[GGA-PBEsol] Ca2Mg5As3N2 (I4/mmm), neutral Ca vacancy, 24-atom cell, from the pure elements: formation enthalpy = 5.0 eV
[r2SCAN0] monoclinic Mg1 O3 Zn2 (P2_1/m): computed largest gap near EF = 4.894 eV, computed energy separation between the highest filled and lowest empty states = 4.894 eV [measured: Mg1 O3 Zn2 (alloy, P63mc): band gap 3.99 eV (film, optical transmission)]
[r²SCAN] orthorhombic Cs2 Sb1 Tl1 (Imm2): lattice constant a = 4.654 angstrom, b = 6.362 angstrom, unit-cell parameter c = 12.39 angstrom, ρ_calc = 5.357 g/cm³, nearest-neighbor distance averaged over all atoms = 3.460 angstrom, shortest nearest-neighbor distance = 2.995 angstrom
[PBEsol+DMFT] Cu2Sb-type manganese aluminum germanide, Mg dopant on an Al site (MgAl), 1/8 substitution: maximum PM-phase persistent d-shell moment = 1.980 Bohr magnetons, largest equal-time local magnetic moment of any d shell = 2.591 Bohr magnetons